[hybrid DFT (HSE06)] CaTi₂SnO₆ (space group Pmn2₁, No. 31): calculated energy band gap = 2.07 eV
[r2SCAN+rVV10] BaInBi (space group P3m1, No. 156): calculated energy band gap = 0.54 eV
[DD-RSH-CAM with spin-orbit coupling] trizinc diarsenate (space group P2₁/c, No. 14): calculated energy band gap = 6.71 eV
[DFT (r2SCAN)] LuThRh₈B₈ (space group P4̄m2, No. 115): calculated energy band gap = 0.00 eV
[hybrid DFT (HSE06)] HgSb₂ (space group P3̄m1, No. 164): calculated energy band gap = 0.00 eV
[GW (G0W0@r2SCAN)] zinc blende aluminium nitride, start: r²SCAN: calculated energy band gap = 5.35 eV; vs measured: band gap 5.34 eV (zinc blende, indirect)
[hybrid DFT (HSE06)] LaYTe3 (space group Fddd): calculated energy band gap = 1.32 eV
[hybrid DFT (HSE06)] Sc15Mo8ReO48 (space group Fmm2): calculated energy band gap = 1.10 eV
[hybrid DFT (HSE06)] MgHgSe2 (space group I-42d): calculated energy band gap = 1.66 eV
[hybrid DFT (HSE06)] wurtz-kesterite Li₂ZnSnS₄: calculated energy band gap = 3.38 eV; vs measured: band gap 2.87 eV (powder, diffuse reflectance)
[hybrid DFT (HSE06)] ZnInPS (space group R3m, No. 160): calculated energy band gap = 1.68 eV
[HSE06+D3] HfSe2I2 (space group C2/m): calculated energy band gap = 1.89 eV
[hybrid DFT (HSE06)] Zr₄AlC₂ (space group Cmcm, No. 63): calculated energy band gap = 0.00 eV
[DFT (r2SCAN)] Ti₆ZnSn (space group Pm3̄, No. 200): calculated energy band gap = 0.00 eV
[r2SCAN+rVV10] FeB-type thorium monosilicide: calculated energy band gap = 0.00 eV
[hybrid DFT (HSE06)] Mg30CdZnO32 (space group P4/mmm): calculated energy band gap = 5.73 eV
[G0W0 with spin-orbit coupling] Zn2Ge2AsP3 (space group C2): calculated energy band gap = 1.86 eV
[hybrid DFT (HSE06)] CsCl-type magnesium monoxide: calculated energy band gap = 4.26 eV; vs measured: MgO (Fm-3m): band gap 7.7 eV (approximate)
[DFT (r2SCAN)] ZrTa₉Si₆N₂ (space group Amm2, No. 38), spin-unpolarized: calculated energy band gap = 0.00 eV
[hybrid DFT (HSE06)] Li₂Mg₂Si₄O₁₁ (space group P1̄, No. 2): calculated energy band gap = 6.96 eV
[B3LYP] Y₈NbV₇O₃₂ (space group I4̄, No. 82): calculated energy band gap = 4.71 eV
[DFT (r2SCAN)] Fe₄CoAl₅ (space group P4/mmm, No. 123): calculated energy band gap = 0.00 eV
[hybrid DFT (HSE06)] CrVO4-type indium orthophosphate: calculated energy band gap = 4.48 eV; vs measured: band gap 3.8 eV
[hybrid DFT (HSE06)] Ga3AlN4 (space group Pm): calculated energy band gap = 3.72 eV; vs measured: Al0.25Ga0.75N (alloy): optical gap 4.2 eV (film, nanostructure, 10 K, approximate absorption edge, waveguide layer in GaN quantum dot heterostructure, photoluminescence excitation)
[hybrid DFT (HSE06)] Ge₃SiTe₄ (space group Pmn2₁, No. 31): calculated energy band gap = 0.50 eV
[DFT (r2SCAN)] Y4Pt3Ga (space group Pmm2): calculated energy band gap = 0.00 eV
[hybrid DFT (HSE06)] wurtzstannite copper zinc tin sulphide: calculated energy band gap = 1.34 eV
[DD-RSH-CAM with spin-orbit coupling] K₂AgTaS₄ (space group Fddd, No. 70): calculated energy band gap = 4.45 eV
[r2SCAN+rVV10] Hg₈Zn₃VSe₁₂ (space group P1, No. 1): calculated energy band gap = 0.00 eV
[DFT (r2SCAN)] CoIn₂₄Si₂₃O₇₂ (space group P312, No. 149): calculated energy band gap = 0.90 eV
[HSEsol] K₈NaAg₇Bi₈Cl₄₀ (space group C2, No. 5): calculated energy band gap = 3.61 eV
[hybrid DFT (HSE06)] C₂H₄N₄ (space group Cc, No. 9): calculated energy band gap = 6.78 eV